PbSi<sub>3</sub>C<sub>3</sub>Sn (Pm, no. 6) was studied in PBE, where its mean Pb–neighbor distance (3 nearest neighbors) equals 3.013 angstrom.
Within r2SCAN, Mg substituting for Tl in LiCa2Tl (Fm-3m) (1 in 8) (remark: doubtful: it includes the strain energy of another functional's geometry) is found to have a substitution energy E<sub>sub</sub> of 1.36 eV.
Within PBE, MnCoCuAl (P4mm, no. 99) (remark: not the ground state) is found to have a net magnetic moment μ of 1.14 μB per atom.
A 2D slab of 1T-TaS<sub>2</sub> (P-3m1, no. 164) (number of layers: 4) was studied in rev-vdW-DF2, where its electronic density of states near the Fermi level (within about 0.2 eV) equals 0.490 states/eV per atom.
gamma-TiCu(100) (P4/nmm, no. 129) (9.4-Å-thick slab) was studied in r2SCAN, where its electronic density of states near the Fermi level (within about 0.2 eV) equals 0.766 states/eV per atom.
Within PBE, the neutral point defect Cu<sub>i</sub> in LiMnF<sub>3</sub> (P6<sub>3</sub>22, no. 182) (supercell of 30 atoms) (remark: not the ground state) is found to have a maximum atomic displacement in the host lattice of 0.214 angstrom.
Within r2SCAN, CoCuAl (F-43m, no. 216) is found to have a theoretical band gap of 0.00 eV.
YAlN<sub>2</sub> (P3m1, no. 156) was studied in PBE0@PBE, where its theoretical E<sub>g</sub> (direct) equals 4.351 eV.
Within LDA, a 2D slab of ZrTiTe<sub>3</sub>Se is found to have a work function of 5.16 eV.
vacancy-ordered double perovskite Rb2HfCl6 (Fm-3m) was studied in PBEsol, where its theoretical band gap equals 3.91 eV.
Within SevenNet-0+D3(BJ) (machine-learned potential), Tl<sub>3</sub>AlGa<sub>2</sub>Se<sub>5</sub>Te (Cm, no. 8) is found to have a cell volume per atom of 28.4 A^3/atom.
Within HSE03, ordered RuGe<sub>0.5</sub>Si<sub>0.5</sub>(001) (P2<sub>1</sub>, no. 4) (9.5-Å-thick slab) (remark: doubtful: the step to a band edge, which was taken from another method's bands, may not hold here) is found to have an EA of 4.59 eV.
In<sub>2</sub>Ga<sub>3</sub>BN<sub>6</sub> (P-6, no. 174) was studied in LDA (remark: doubtful: it includes the strain energy of another functional's geometry), where its enthalpy of formation equals -0.08 eV per atom.
A (110) slab of sphalerite (ZnS) (17.1-Å-thick slab) was studied in Stillinger-Weber (force field), where its surface energy σ equals 1.19 J m-2.
Within LDA, the neutral point defect V<sub>Ti</sub> in TiMoSe<sub>2</sub>Te<sub>2</sub> (P-6m2, no. 187) (24-atom cell, chemical potentials of the pure elements) is found to have a defect formation energy of 2.25 eV.
ZrWTi2C4 (R-3m) was studied in PET-OMat-S (machine-learned potential), where its modulus of rigidity (Hill average) equals 179.0 GPa, its Hill Young's modulus E<sub>H</sub> equals 437.2 GPa, its elastic modulus C<sub>11</sub> equals 496.9 GPa, its elastic modulus C<sub>12</sub> equals 139.9 GPa, its elastic modulus C<sub>13</sub> equals 153.5 GPa and its elastic modulus C<sub>33</sub> equals 464.8 GPa.
A 2D slab of Pt<sub>3</sub>SSe<sub>5</sub> (P31m, no. 157) (number of layers: 3) was studied in HSE06, where its theoretical band gap equals 0.32 eV.
La<sub>2</sub>Zr<sub>2</sub>O<sub>7</sub> (Fd-3m, no. 227) was studied in LAK (remark: doubtful: it includes the strain energy of another functional's geometry), where its enthalpy of formation equals -3.91 eV per atom. As measured, La2Zr2O7 (Fd-3m) has a formation enthalpy of -4102 kJ/mol (powder, 298 K, high-temperature oxide melt drop solution calorimetry).
Within optB88-vdW, the point defect Ga<sub>In</sub> (7-fold site) in Pt<sub>3</sub>In<sub>7</sub> (Im-3m, no. 229) (x_Ga = 3.57%) is found to have an electronic density of states near the Fermi level (within about 0.4 eV) of 0.276 states/eV per atom.
The (100) surface of CoNi2Al3 (Cmmm) (8.1 Å film) was studied in PBE, where its electronic density of states near the Fermi level (within about 0.2 eV) equals 0.443 states/eV per atom.
ordered Sc<sub>0.8</sub>Al<sub>0.2</sub>N (C2/m, no. 12) was studied in PBEsol (remark: without LO-TO splitting), where its highest Γ-point phonon frequency equals 651 cm⁻¹.
CoAl<sub>2</sub> (P-3m1, no. 164) was studied in MEAM (force field) (remark: doubtful: it relaxed to a cell whose proportions differ from the given one's by over 8%), where its lowest zone-center optical phonon frequency (negative if imaginary) equals 232.4 cm⁻¹.
Within PBE, PdNiGe<sub>2</sub>(110) (Pmm2, no. 25) (7.3-Å-thick slab) is found to have a work function of 4.64 eV.
Within MACE-MPA-0 (machine-learned potential), the (10-10) surface of TaN (P-62m) (6.0 Å film) is found to have a surface energy σ of 2.62 J m-2.